First-principles data

Experimentally, unstrained KHF2 (I4/mcm) has a bulk modulus of 25.1 GPa (powder). Within DFT (LDA), KHF2 in No. 12 (same cell size and shape as TlHF2) is found to have a bulk modulus B0 of 16 GPa. WSTe in No. 186 was studied in r²SCAN+D3(BJ), where its bulk modulus B0 equals 55 GPa. Within DFT-HSE06, CaLaGaGe in No. 38 is found to have a bulk modulus B0 of 54 GPa. CaAl2As2 in No. 194 (same cell size and shape as CaTl2As2) was studied in DFT-PBEsol, where its bulk modulus B0 equals 24 GPa. Pd4InSn2Sb in No. 25 was studied in DFT-HSE06, where its bulk modulus B0 equals 114 GPa. Within PET-OMAD-S (machine-learned potential), AgAlSiTe2Se2 in No. 1 is found to have a bulk modulus B0 of 33 GPa. Y4PtGa3 in No. 44 was studied in PET-MAD-S 1.6 (machine-learned potential), where its bulk modulus B0 equals 70 GPa. Within DFT-r2SCAN, SnSTe in No. 216 is found to have a bulk modulus B0 of 35 GPa. Within MACE-MPA-0 (machine-learned potential), Ti5Pb in No. 65 (remark: doubtful: it relaxed to a cell whose proportions differ from the given one's by over 8%) is found to have a bulk modulus B0 of 110 GPa. Within DFT-PBEsol, SrLiSeF in No. 129 is found to have a bulk modulus B0 of 50 GPa. Measurements on ZrSiO4 (I41/amd) find a bulk modulus of 233.3 GPa (zircon, 293 K, resonant ultrasound spectroscopy). ZrSiO4 in No. 141 was studied in SevenNet-0 (machine-learned potential), where its bulk modulus B0 equals 202 GPa. V2MoFe in No. 225 was studied in DFT-HSE06, where its bulk modulus B0 equals 249 GPa. When ZrN (Fm-3m) is measured, the bulk modulus is 216 GPa (single crystal, from measured single-crystal elastic constants). Within MACE-MPA-0 (machine-learned potential), rock-salt ZrN in No. 225 is found to have a bulk modulus B0 of 250 GPa. Within PET-OMat-S (machine-learned potential), RhCu7 in No. 10 is found to have a bulk modulus B0 of 154 GPa. Within PET-MAD-S 1.6 (machine-learned potential), Sc2ZnSb4 in P-4m2 is found to have a bulk modulus B0 of 62 GPa. Mn4PtPdNi2 in No. 65 (pressure: 10 GPa) was studied in PET-OMat-S (machine-learned potential), where its bulk modulus B0 equals 174 GPa.